Calculated properties

Experimentally, TiO2 (rutile, P42/mnm) has a mean surface energy of 2.2 J/m² (surface enthalpy). Within PET-MAD-S 1.6 (machine-learned potential), a (100)-oriented baddeleyite-type titanium dioxide surface (9.4 Å film) is found to have a surface energy σ of 1.32 J m⁻².
a (110)-oriented Mo$_2$WTa surface in Fm-3m, #225 (6.7 Å film) was studied in DFT (PBEsol), where its surface energy σ equals 3.33 J m⁻².
WMoCaSrO$_8$ in I-4, #82 was studied in SevenNet-l3i5 (machine-learned potential), where its second-order elastic constant C$_{44}$ equals 24.13 GPa, its maximum zone-centre vibrational frequency of the computational cell equals 852.5 cm⁻¹, its ΔE$_{mix}$ vs. I-4 SrCaW$_2$O$_8$ and I-4 SrCaMo$_2$O$_8$ equals 0.005 meV/atom, its Poisson's ratio (Voigt–Reuss–Hill average) equals 0.317, its polycrystalline longitudinal sound velocity equals 4.466 km s⁻¹ and its shear sound speed (polycrystalline) equals 2.313 km s⁻¹.
reidite (zirconium silicate) was studied in HSE06@PBE, where its calculated smallest valence-to-conduction band gap at the same k-point equals 6.476 eV.
BaSr2Ca15 in C2/m was studied in DFT (PBE), where its electronic DOS in a window of about ±0.4 eV centered on the Fermi energy equals 1.242 states/eV per atom and its ΔE$_{mix}$ vs. C2/m SrCa$_5$ and C2/m BaCa$_5$ equals -0.005 meV/atom.
Within r2SCAN+D4, a (11-20)-oriented Al$_2$NP surface in P3m1, #156 (5.2 Å film) is found to have an EA of 3.75 eV.
In experiments on PtMg2Si (P63/mmc), the volume is 16.73 Å³/atom (diffraction). Within PET-OMat-S (machine-learned potential), PtMg$_2$Si in P6$_3$/mmc, #194 is found to have a mean atomic volume of 17.2 Å3/atom.
Within DFT (PBEsol), Cl substituting for S (next to 4 Cd) in Cd3ZnS2Se2 in R3m (25% Cl) is found to have an a-axis length of 4.139 Å, a unit-cell edge length c of 41.75 Å, an average distance from the impurity site to the 4 nearest atoms of 2.766 Å and a change in cell volume per atom of 3.246 %.
Within DFT (PBE), a (110)-oriented C1b CoMnSb surface (8.2 Å film) is found to have a surface energy σ of 1.39 J m⁻².
Neutral antisite Si on the Ge sublattice (SiGe) (site 2 of 2) in Ge$_2$Si$_9$C in P3m1, #156 (48-atom cell, from the pure elements) was studied in DFT-LDA (remark: doubtful: it includes the strain energy of another functional's geometry), where its ΔE$_f$ equals -0.11 eV.
a (11-20)-oriented WHfCN surface in P3m1, #156 (8.9 Å film) was studied in DFT (PBEsol), where its WF equals 4.22 eV.
In the lab, bulk HfO2 (phase not stated) shows a band gap of 5.68 eV. The (100) facet of hafnium oxide (HfO$_2$) in P4$_2$/nmc, #137 (5.3 Å film) was studied in HSE06@PBE, where its calculated bandgap equals 4.16 eV.
When bulk Si3N4 (amorphous) is measured, the band gap is 5.0 eV (approximate value). a (0001)-oriented β-silicon nitride surface (4.4 Å film) was studied in HSE06@PBE, where its calculated bandgap equals 2.66 eV.
Experiment gives CdS (P63mc) an electron affinity of 4.5 eV (n-type). Within PBE0@PBE, a (11-20)-oriented wurtzite cadmium sulfide surface (6.2 Å film) is found to have an EA of 3.41 eV.
Sn on the Ga site (SnGa) in GaIn$_2$Te$_3$ in P-3m1, #164 (1 in 4) was studied in WC (remark: doubtful: it includes the strain energy of another functional's geometry), where its substitution energy E$_{sub}$ equals 0.02 eV.
Within DFT (PBE), As on the Si site (AsSi) (site 2 of 5) in CSi$_5$ in P3m1, #156 (1 in 20) is found to have an electronic DOS in a window of about ±0.4 eV centered on the Fermi energy of 0.155 states/eV per atom.